hexagonal WAsBr in P-6m2 was studied in PBE+D3(BJ), where its heat of formation equals 0.17 eV atom⁻¹. tetragonal intermetallic MnFe3Pd2Pt2 in P4mm (under uniaxial strain of -3.6% in the [001] direction) was studied in DFT (PBE), where its mean density of states in a window of roughly ±0.2 eV centred on EF equals 0.749 states/eV per atom, its spin polarization near EF equals -56.35 %, its largest on-site spin moment equals 3.721 μ_B, its strain energy Es equals 8.923 meV per atom and its uniaxial normal stress (compression negative) equals -5.007 GPa. monoclinic BaGa2As2 (barium gallium arsenide) in P21/c (biaxial ε∥ = +2.4%, (001) plane) was studied in DFT (PBE), where its strain energy Es equals 4.454 meV per atom and its avg. in-plane stress (+ = tension) equals 1.106 GPa. trigonal ZrTi2N3 (zirconium titanium nitride) in P-3m1 (at a pressure of 7.5 GPa) was studied in DFT (PBEsol), where its mean density of states in a window of roughly ±0.2 eV centred on EF equals 0.342 states/eV per atom. When Al2O3 (corundum, R-3c) at ambient pressure is measured, the highest zone-centre phonon is 751 cm⁻¹ (ceramic, Raman backscattering). Within DFT (LDA), alpha-Al2O3 in R-3c (at 10 GPa) (remark: without LO-TO splitting) is found to have a highest optical phonon frequency at Γ of 799 1/cm. Within DFT (PBEsol), a two-dimensional (2D) nanosheet of SnGeBi4Te8 (+2% uniaxial strain along the shortest lattice vector, other dimensions fixed) is found to have a strain energy Es of 2.155 meV per atom and a uniaxial stress as force per unit width (positive for tension) of 1.555 N/m. rhombohedral Al4GaN5 (aluminum gallium nitride) in R-3m was studied in PET-MAD-S 1.6 (machine-learned potential), where its compression modulus equals 242 GPa. Within PBE+D3, orthorhombic ZnSnCSe in I212121 is found to have a lowest Γ-point phonon frequency excluding acoustic modes (imaginary reported as negative) of 74.48 1/cm. Si4GeC3 in P-43m was studied in PET-OMat-S (machine-learned potential) (remark: without LO-TO splitting), where its highest optical phonon frequency at Γ equals 662 1/cm. trigonal MgCdO2 (magnesium cadmium oxide) in P3m1 (lattice parameters set to MgZnO2 values) was studied in r²SCAN+D4, where its calculated minimum vertical band gap equals 1.383 eV. Within DFT (PBEsol), orthorhombic intermetallic AgCu2Sn in Pmn21 is found to have a maximum first-shell Cu–neighbour separation r_max of 3.065 Å. monoclinic Mg2HfSiO6 in Cc was studied in AM05, where its calculated minimum vertical band gap equals 4.919 eV.